Crystal; Space group; System; Theory; Remark; Average volume per atom [Å³/atom]; lab value
Co5Ni; Cmmm; -0.8% uniaxial deformation along [100]; SevenNet-0 (machine-learned potential); -; 10.9; -
BaMg2P2; I4/mmm; -; DFT-HSE06; -; 23.9; -
Hf4PtSe5Te5; P3m1; -; rev-vdW-DF2; -; 26.7; -
CaCrCoC2; I-4m2; 120° spiral spin structure; rVV10; -; 12.5; -
AlBSb2; R3m; -; DFT-r2SCAN; -; 23.7; -
TiSnTaS6; R3; +0.8% biaxial strain in the (0001) plane; HSE06+D3(BJ); -; 20.1; -
Y5SiS4; I4/m; -; DFT-r2SCAN; -; 22.0; -
MnPd5; Amm2; +0.75% uniaxial deformation along [100]; MACE-MPA-0 (machine-learned potential); -; 15.6; -
CaHgAs; C2/m; -; OFR2; -; 25.1; -
Mg4SSe2Te; C222; -; DFT-PBEsol; -; 26.8; -
NiFe; Pm-3m; -; optB86b-vdW; -; 11.3; NiFe (P4/mmm): volume 11.49 Å³/atom (diffraction)
Nb2Fe7; Fmmm; -; PET-OMat-S (machine-learned potential); -; 12.7; -
AgCuAl2S4; I-42m; under an applied pressure of 20 GPa; DFT-PBEsol; -; 16.4; -
Ca3YPt4; I4/mmm; -1.5% uniaxial strain along [001]; PET-OMAD-S (machine-learned potential); -; 20.2; -
Hf3AuN; Pm-3m; (110) in-plane biaxial strain of +2%; PET-OMat-S (machine-learned potential); -; 17.4; -
CdHg2Zn2S5; R3m; under an applied pressure of 2 GPa; DFT-PBEsol; -; 22.0; -
LiCe2OsO6; P2_1/c; -; SevenNet-0 (machine-learned potential); -; 12.1; -
N; P42/mnm; at 1 GPa; PET-MAD-S 1.6+D3(BJ) (machine-learned potential); -; 18.1; -
Ga2Al2NP3; Cm; (100) in-plane biaxial strain of +2%; DFT-r2SCAN; -; 18.0; -
NpCo2; Fd-3m; -; DFT (LDA); -; 12.6; volume 14.56 Å³/atom (diffraction)
FrKNaAuTe2; P3m1; -; PET-MAD-S 1.6 (machine-learned potential); -; 36.1; -
LaMn2; Fd-3m; -; mBEEF; not the ground state; 21.8; -
Ag5Al4; Immm; (010) in-plane biaxial strain of -2.4%; DFT-PBEsol; -; 16.1; -
Zr2Te; Cmcm; -; DFT-HSE06; -; 22.1; -